DFT results

formula  symmetry  theory  total magnetic moment per atom [μB/atom]  measured
CoMnS4  P21/c  r²SCAN  0.4  -
hohmannite (Fe2O(SO4)2·8H2O)  -  r2SCAN+U+rVV10  0.0  -
SrCa2  P-3m1  r²SCAN  0.2  -
Fe3Se4  P-1  r²SCAN  0.5  Fe3Se4 (C2/m): saturation moment per atom 0.1286 μB (powder, experimental value quoted from Lambert-Andron 1969)
TiAu3Al2  P63/mmc  r²SCAN  0.0  -
Cs2Ce2CrSe6  C2/m  r2SCAN+rVV10  0.4  -
FeTh2S5  C2/c  r²SCAN  0.0  -
Rb3Pa3TiS8  R-3m  r2SCAN+rVV10  0.0  -
Rb2CuF4  Cmce  r2SCAN+U  0.1  -
Nb2WMn  Fm-3m  r²SCAN  0.0  -
Pu2Cl3F2  C2/m  r²SCAN  1.6  -
Ni2CoSi  P21/m  r²SCAN  0.4  -
Mn3NiP4  Pm  r²SCAN  0.0  -
CaZnNp2O8  Cmmm  r²SCAN  0.0  -
RaSr2CoO5  I4/mcm  r2SCAN+U  0.0  -
AgV2O6  C2/c  r²SCAN  0.0  -
HgV4Te8  F-43m  r2SCAN+rVV10  0.5  -
Ta2FeNi9  P4/mmm  r²SCAN  0.4  -
KOs2O8  P-1  r2SCAN+rVV10  0.1  -
KMnSn2Cl8  P-1  r2SCAN+U+rVV10  0.3  -
Ti4FeRu  Amm2  r²SCAN  0.0  -
ordered Ba0.5Sr0.5CuO2  Amm2  r²SCAN  0.0  -
Mn2PS6  P-31m  r2SCAN+rVV10  0.0  -
TaVFe2  P4/mmm  r²SCAN  0.5  -